{"formula": "Pt3Se", "sg": "Cmcm, orthorhombic", "xc": "DFT-r2SCAN", "electronic DOS in a window of about ±0.2 eV centered on the Fermi energy [states/eV per atom]": 0.665}
{"formula": "Ir3AgCu4", "sg": "Cm, monoclinic", "xc": "DFT-HSE06", "electronic DOS in a window of about ±0.2 eV centered on the Fermi energy [states/eV per atom]": 0.734}
{"formula": "IrCu3", "sg": "C2/m, monoclinic", "case": "biaxially strained by -1% in the (001) plane", "xc": "DFT-PBEsol", "electronic DOS in a window of about ±0.2 eV centered on the Fermi energy [states/eV per atom]": 0.683, "Fermi velocity averaged over the Fermi surface [10⁵ m/s]": 3.785, "E_strained − E_unstrained [meV/atom]": 1.924, "half-trace of the in-plane stress tensor (compression negative) [GPa]": -2.372}
{"formula": "Ti4C3Sn", "sg": "R-3m, rhombohedral", "xc": "DFT-PBEsol", "electronic DOS in a window of about ±0.2 eV centered on the Fermi energy [states/eV per atom]": 0.411}
{"formula": "cubic GeTe", "sg": "Fm-3m, cubic", "case": "under 2 GPa pressure", "xc": "r²SCAN+rVV10", "electronic DOS in a window of about ±0.2 eV centered on the Fermi energy [states/eV per atom]": 0.040, "Hill-averaged shear modulus GH [GPa]": 50.09, "VRH Young's modulus [GPa]": 119.0, "second-order elastic constant C11 [GPa]": 194.3, "second-order elastic constant C12 [GPa]": -1.66, "second-order elastic constant C44 [GPa]": 30.83, "observed": "GeTe (R3m) at ambient pressure: shear modulus 23.4 GPa (ultrasonic pulse-echo time of flight); GeTe (rhombohedral, R3m) at ambient pressure: Young's modulus 58.5 GPa (ceramic, 300 K, derived from ultrasonic sound velocities)"}
{"formula": "NdPd2Sn2", "sg": "I4/mmm, tetragonal", "case": "under uniaxial strain of -1% in the [100] direction", "xc": "DFT-HSE06", "remark": "doubtful", "electronic DOS in a window of about ±0.2 eV centered on the Fermi energy [states/eV per atom]": 0.436, "DOS spin polarization near EF [%]": -5.51}
{"formula": "A15 V3Au", "sg": "Pm-3n", "xc": "BLYP", "electronic DOS in a window of about ±0.2 eV centered on the Fermi energy [states/eV per atom]": 1.784}
{"formula": "Hf2ReS3Se3", "sg": "Cm, monoclinic", "xc": "SOGGA", "electronic DOS in a window of about ±0.2 eV centered on the Fermi energy [states/eV per atom]": 0.242}